{"formula": "scheelite strontium tungsten oxide", "sg": "#88", "xc": "M05", "calculated Eg^dir [eV]": 7.175}
{"formula": "PdAu3Sn6", "sg": "P3m1", "xc": "rVV10", "electronic DOS in a window of about ±0.2 eV centered on the Fermi energy [states/eV per atom]": 0.419}
{"formula": "LaC2", "sg": "C2/c", "expt.": "LaC2 (tI6 (CaC2 type), I4/mmm): band gap 0 eV (a metal, no gap)", "xc": "r2SCAN meta-GGA", "calculated VBM–CBM gap [eV]": 0.00}
{"formula": "cubic V2RbCsN4", "sg": "#216", "case": "-2.4% biaxial strain in the (001) plane", "xc": "PET-OMat-S (machine-learned potential)", "ΔE vs. the undeformed cell [meV per atom]": 7.029, "mean in-plane stress (negative in compression) [GPa]": -2.592}
{"formula": "tetragonal InHfSc2", "sg": "#123", "xc": "DFT (PBEsol)", "wavenumber of the lowest-lying optical phonon at the Brillouin zone centre (negative if imaginary) [cm-1]": 93.62}
{"formula": "monoclinic C2H4N2O2", "sg": "#14", "xc": "DD-RSH-CAM", "calculated VBM–CBM gap [eV]": 7.18}
{"formula": "monoclinic C4H4Cl2HgN2O", "sg": "#14", "case": "at 4.5 GPa", "xc": "DFT-LDA", "calculated Eg^dir [eV]": 2.797}
{"formula": "trigonal CdZnAg2La2", "sg": "#164", "xc": "MACE-MPA-0 (machine-learned potential)", "incompressibility [GPa]": 51}
{"formula": "orthorhombic divanadium pentoxide (V2O5)", "sg": "#51", "expt.": "V2O5 (Pmmn): smallest direct gap 2.3 eV (powder, diffuse reflectance)", "xc": "mTASK", "calculated Eg^dir [eV]": 0.489}
{"formula": "TiTa3Si2C6", "sg": "P3m1", "xc": "r2SCAN meta-GGA", "V/N [A^3/atom]": 12.7}
{"formula": "orthorhombic Ir2MgS6", "sg": "#65", "xc": "r2SCAN meta-GGA", "electronic DOS in a window of about ±0.4 eV centered on the Fermi energy [states/eV per atom]": 0.734}
{"formula": "tetragonal SnHfS4", "sg": "#115", "xc": "r2SCAN meta-GGA", "ΔEf [eV/atom]": -1.14}